compound; space group; case; experimental value; theory; remark; result
Mg₄CoCu intermetallic; P6₂22; -; -; GGA-PBE; -; "lattice constant a 5.243 angstrom; c-axis length 13.37 angstrom"
MnBi (manganese bismuth); P6₃/mmc; (0001) biaxial strain, ε = +1.2%; unstrained MnBi (P63/mmc): volume = 24.50 Å³/atom (diffraction); AM05; -; volume per atom 22.2 Å³/atom
PbSnZr₂O₆ (lead tin zirconium oxide); P4/mmm; -; -; GGA-PBEsol; doubtful; conduction-band effective mass 0.26 m_0
HfNbO₄ (hafnium niobium oxide); I4₁/amd; (100) biaxial strain, ε = +0.75%; -; PET-OMAD-S (machine-learned potential); -; "strain-induced change in total energy 2.087 meV/atom; half-trace of the in-plane stress tensor (compression negative) 4.295 GPa"
RuAl; P4/mmm; on the lattice of RuNi; -; r2SCAN meta-GGA; -; lowest Γ-point phonon frequency excluding acoustic modes (imaginary reported as negative) 278.6 cm^-1
rutile VO2; P42/mnm; +1.2% biaxial strain in the (110) plane; -; PET-OMat-S (machine-learned potential); doubtful: it relaxed to a cell whose proportions differ from the given one's by over 8%; "strain-induced change in total energy 4.768 meV/atom; half-trace of the in-plane stress tensor (compression negative) 6.051 GPa"
Bi₂InSbSe₆; R3m; -; -; DFT-LDA; -; calculated direct band gap 0.317 eV
AgSrAs (silver strontium arsenide); P4₂/mmc; -; -; r2SCAN meta-GGA; -; calculated direct band gap 0.950 eV
ordered W₀.₅Mo₀.₅O₃; P4cc; +1% equibiaxial strain in (001), other strain components zero; -; GGA-PBEsol; -; "strain-induced change in total energy 0.523 meV/atom; half-trace of the in-plane stress tensor (compression negative) 1.369 GPa"
ZrNb2N3; P-3m1; at 6 GPa; -; GGA-PBEsol; -; dilatation ΔV/V -1.843 %
ScIn2GaN4; P3m1; at 7.5 GPa; -; GGA-PBE; -; calculated direct band gap 0.998 eV
PbSi₃C₂Ge₂; Cmm2; uniaxially strained by -1% along [001]; -; GGA-PBE; -; volume per atom 17.3 Å³/atom
Pd₆SiGe₂; P3; (0001) biaxial strain, ε = +1.6%; -; GGA-PBE; -; perpendicular strain ε_⊥ along the (0001) normal -2.994 %
wurtzite silicon carbide; -; (0001) biaxial strain, ε = +0.75%; -; PET-OMat-S (machine-learned potential); -; lowest Γ-point phonon frequency excluding acoustic modes (imaginary reported as negative) 256.6 cm^-1
B1 hafnium monocarbide; -; -; Poisson's ratio = 0.18 (298 K), Debye temperature = 549 K (calorimetric, per gram-atom basis, average or preferred value, low-temperature heat capacity); GGA-PBE; -; "Poisson's ratio (Voigt–Reuss–Hill average) 0.191; longitudinal sound velocity v_l (polycrystalline) 6.316 km s⁻¹; transverse wave speed c_T in a polycrystalline solid 3.902 km s⁻¹; Debye temperature (elastic) 554.8 K"
MgCd₂CoO₄ (magnesium cadmium cobalt oxide); P3m1; -; -; GGA-PBEsol; not the ground state; volume per atom 13.7 Å³/atom